First-principles data

Crystal & Symmetry & Functional & Remark & Result & observed \\
\hline
CaHf4O9 & No. 82 & r2SCAN meta-GGA & - & energy of formation -3.72 eV per atom & - \\
Nd16O25 & No. 146 & HSE06 hybrid DFT & 4f levels left out & calculated band gap 0.55 eV & - \\
Mg3BN3 & No. 123 & r2SCAN meta-GGA & - & volume 10.7 Å³ per atom & Mg3BN3 (P63/mmc): volume 12.46 Å³/atom (diffraction) \\
ordered Cd0.25Zn0.75O (30-2) & No. 4 & r2SCAN meta-GGA & - & surface energy 1.07 J/m² & - \\
FeVO4 & P-1 & r²SCAN+U & - & energy of formation -2.05 eV per atom & - \\
Ba3Ca4H12Br2 & No. 174 & r2SCAN meta-GGA & - & bulk modulus 38 GPa & - \\
Ni3SbAs & No. 62 & r2SCAN meta-GGA & - & net moment 0.00 μB per atom & - \\
Ti9Ta3Sn6C8 & No. 6 & r2SCAN meta-GGA & - & mean surface energy of the equilibrium shape 1.03 J/m²; share of the equilibrium shape on its main form of face 57 %; flatness of the equilibrium shape 2.43; elongation of the equilibrium shape 1; sphericity of the equilibrium shape 0.75; formation energy of a 5 nm particle -0.605 eV per atom & - \\
CuHgZnAlTe4 & No. 82 & DD-r²SCANH with spin-orbit coupling & - & excess of the least direct gap over the band gap by DD-r2SCANH 0.00 eV & - \\
RbNaTaNCl4 & No. 40 & r²SCAN+rVV10 & - & energy of formation -1.67 eV per atom & - \\
MgNiZrTi3O10 & No. 10 & HSE06 hybrid DFT & - & volume 11.8 Å³ per atom & - \\
RbTa2N3 & No. 164 & HSE06 hybrid DFT & - & calculated band gap 0.00 eV & - \\
GaZr3N2 (10-10) & No. 194 & r2SCAN meta-GGA & - & work function 3.24 eV & - \\
KTaNbMoSi6N12 & No. 174 & r2SCAN meta-GGA & - & calculated band gap 0.00 eV & - \\
Sc23MoSe24S24 & P1 & r2SCAN meta-GGA & the magnetic order is undecided & net moment 0.04 μB per atom & - \\
β-GaSe & No. 194 & vdW-DF-cx & - & energy of formation -0.55 eV per atom & GaSe (phase not stated): formation enthalpy -146.4 kJ/mol (298 K) \\